Al2AsSb in R3m, (11-20) surface, 4.2 Å film by HSE06@PBE → ionization potential 5.74 eV
Hf2SnS6, two-dimensional structure by RPBE → ionization potential 6.45 eV
Hf3ZrS8 in P-3m1, two-dimensional structure, 2 layers by DFT-LDA → ionization potential 6.50 eV
β-Ge3N4 in P63/m, (0001) surface, 6.2 Å film by DFT-LDA → ionization potential 6.46 eV
Li2PbGeS4 in I-42m, (100)-oriented surface, 6.5 Å film by DFT (PBEsol) → ionization potential 6.37 eV
Bi2O2Se (bismuth oxyselenide) in I4/mmm, (101)-oriented surface, 11.1 Å film by HSE06@PBE → ionization potential 5.11 eV [experiment: Bi2O2Se (I4/mmm): ionisation energy 5.1 eV (n-type, valence band level)]
Bi2Sb4Se9, sheet by r2SCAN+rVV10 → ionization potential 5.65 eV
MgCd2ZnS2O2 in Amm2, (110)-oriented surface, 3.5 Å film by DFT (PBE) → ionization potential 5.83 eV
Mg2CdZnS4 in R-3m, (11-20)-oriented surface, 9.2 Å film by LAK → ionization potential 5.36 eV
SnGe4Si in P3m1, (11-20) surface, 6.2 Å film, hydrogen-capped by r2SCAN+D3(BJ)-ATM → ionization potential 4.76 eV
galena (PbS) in Fm-3m, (001) surface, 15.0 Å film by WC → ionization potential 4.33 eV [experiment: PbS (Fm-3m): ionisation energy 5 eV (photoemission threshold)]
Li2SnF6 (lithium hexafluorostannate) in P-31m, (10-10)-oriented surface, 17.5 Å film by r2SCAN+D3(BJ) → ionization potential 9.34 eV
CaZnF4 in I4_1/a, (001)-oriented surface, 5.6 Å film by DFT-LDA → ionization potential 8.59 eV
PbO (lead(II) oxide) in P4/nmm, two-dimensional structure, 3 layers by rVV10 → ionization potential 4.39 eV
InGaSe2 in P3m1, two-dimensional structure, 1 layer by DFT-LDA (remark: doubtful) → ionization potential 6.22 eV
W3MoS6Se2 in Cm, two-dimensional structure, 1 layer by optB88-vdW (remark: doubtful) → ionization potential 5.76 eV
MgLiP in P-62m, (10-10)-oriented surface, 17.0 Å film by DFT (PBE) → ionization potential 3.81 eV
orthorhombic indium monosulfide in Pnnm, (001)-oriented surface, 7.9 Å film by HSE06 hybrid DFT → ionization potential 5.93 eV
Pt4SeS7 in P3m1, two-dimensional structure, 2 layers by DFT-LDA (remark: doubtful) → ionization potential 5.72 eV
zinc-blende gallium nitride, (110)-oriented surface, 11.2 Å film by DFT (PBEsol) → ionization potential 5.83 eV [experiment: GaN (P63mc): ionisation energy 7.5 eV (p-type; sum of electron affinity and band gap)]
CuPt-ordered InAlP2 in R3m, (11-20)-oriented surface, 8.1 Å film by optB88-vdW → ionization potential 5.74 eV
TiO2 (titanium dioxide) in P6_222, (10-11)-oriented surface, 7.8 Å film by DFT (PBE) → ionization potential 7.85 eV [experiment: TiO2 (anatase, I41/amd): ionisation energy 7.3 eV (valence band maximum relative to vacuum)]
MgF2 (magnesium fluoride), film, in (100) orientation,, about 9 Å thick by DFT-LDA → ionization potential 9.84 eV
rutile tin dioxide in P4_2/mnm, (100)-oriented surface, 11.9 Å film by PW91 → ionization potential 8.12 eV [experiment: SnO2 (rutile, P42/mnm): ionisation energy 8.5 eV]